| Crystal | Space group | Case | Functional | Remark | Result | experiment |
|---|---|---|---|---|---|---|
| Au6Ti | P4/n | - | r2SCAN | - | ρ_calc 17.01 g/cc; energy relative to competing phases 8 meV per atom; cohesive energy Ec 3.81 eV/atom; density of states at the Fermi energy 0.34 per eV per atom | - |
| NiTl2GeO5 | C2/m | - | r2SCAN+U | the magnetic order is undecided | magnetization M 0.00 Bohr magnetons per atom | - |
| Co4Mn2GeP | P4/mmm | - | r2SCAN | - | average volume per atom 11.2 Å³ per atom | - |
| TaAg2SbO6 | Imm2 | - | r2SCAN | - | bulk modulus B 146 GPa | - |
| CuMgAs | Pnma | - | r2SCAN | - | shear modulus 43 GPa; elastic modulus 112 GPa | - |
| sodium cuprate(III) (NaCuO2) | C2/m | - | r2SCAN+U | - | magnetization M 0.00 Bohr magnetons per atom | - |
| V2O3 | Pna21 | - | a test of r2SCAN+U's magnetic order (no splitting calculated) | not an altermagnet | mean altermagnetic spin-splitting energy calculated with the HSE06 hybrid functional 0.000 eV | - |
| Cu8Sr16O23 | P-1 | - | r2SCAN+U | - | average volume per atom 14.8 Å³ per atom | - |
| FeSi | P21/c | - | r2SCAN | - | formation enthalpy -0.25 eV/atom | FeSi (P213): formation enthalpy -19 kcal/mol (298 K) |
| Cu2Cd2O5 | Pna21 | - | r2SCAN | - | average volume per atom 12.2 Å³ per atom | - |
| Ga5Rh8Co3 | Pm-3m | - | r2SCAN | - | average volume per atom 13.2 Å³ per atom | - |
| Rh2Y3Ge | Pnma | - | r2SCAN | - | ρ_calc 6.65 g/cc; energy relative to competing phases 127 meV per atom; cohesive energy Ec 5.33 eV/atom; density of states at the Fermi energy 0.64 per eV per atom | - |
| silver gallium sulfide (AgGaS2) | R-3m | (11-26) surface plane | PBEsol | - | ionization potential 5.50 eV | - |
| Ti3NbAs2 | Pmm2 | - | r2SCAN | - | calculated band gap 0.00 eV | - |
| HfMgS2 | P6_3/mmc | - | r2SCAN+rVV10 | - | formation enthalpy -1.62 eV/atom | - |
| NiWP | P-62m | - | PBEsol | - | average volume per atom 12.1 Å³ per atom | - |
| HfFeNiO5 | Pmmn | - | r2SCAN+U | - | formation enthalpy -2.12 eV/atom | - |
| FeY4As4O | I4mm | - | r2SCAN+rVV10 | - | average volume per atom 22.0 Å³ per atom | - |
| Zr2W3N6 | P63/mcm | - | r2SCAN+rVV10 | - | average volume per atom 11.2 Å³ per atom | - |
| AgNiSr | P2_1/m | - | r2SCAN | - | formation enthalpy -0.17 eV/atom | - |
| cesium metaphosphate (CsPO3) | P2_13 | - | r2SCAN0 | - | calculated band gap 7.80 eV | - |
| Pd2Ca2O5 | Pm | - | r2SCAN | - | ρ_calc 5.53 g/cc; energy relative to competing phases 50 meV per atom; cohesive energy Ec 4.72 eV/atom | - |
| In3CuSi2 | Pca2_1 | - | r2SCAN | - | magnetization M 0.00 Bohr magnetons per atom | - |
| dimolybdenum nitride (Mo2N) | Fd-3m | double counting: following, bands: r2scan, kelvin: 600 | r2SCAN+DMFT at 600 K | - | relative DMFT spectral weight of the magnetic ions at the poorer gap edge (taken as 0 for no gap or a gap set by a wide band) 0.00 % | - |
| ZnFe4GaO8 | R3m | - | r2SCAN+U | - | shear modulus 73 GPa; elastic modulus 194 GPa | - |
| Bi3Ba4KO | I4/mcm | - | r2SCAN+rVV10 | - | average volume per atom 37.5 Å³ per atom | volume 37.22 Å³/atom (293 K, diffraction) |
| Nb4RuBa3O15 | P4/mbm | double counting: following, bands: pbesol, kelvin: 600 | PBEsol+DMFT at 600 K | - | relative DMFT spectral weight of the magnetic ions at the poorer gap edge (taken as 0 for no gap or a gap set by a wide band) 0.00 % | - |
| Ti2CaO5 | P4_2/mnm | no spin | r2SCAN | - | ρ_calc 3.88 g/cc; cohesive energy Ec 6.52 eV/atom | - |
| TlSnF3 | Cc | - | r2SCAN | - | calculated band gap 3.25 eV | - |
| MoH2F8 | P1 | - | r2SCAN | - | formation enthalpy -2.27 eV/atom | - |
| Hg2GeBi4 | Pm | - | r2SCAN+rVV10 | - | calculated band gap 0.00 eV | - |
| Al2Te2S | P41 | - | r2SCAN+rVV10 | - | formation enthalpy -0.76 eV/atom | - |